First-principles data

Crystal & Space group & Functional & Result & measured \\
\hline
4H-tin disulfide & - & HSEsol & calculated band gap 1.86 eV & band gap = 2.22 eV (4-layer polytype, optical absorption) \\
W$_{3}$TaC$_{4}$ & Pm$\bar{3}$m & LDA & density of states within about 0.4 eV of the Fermi level 0.454 states/eV per atom & - \\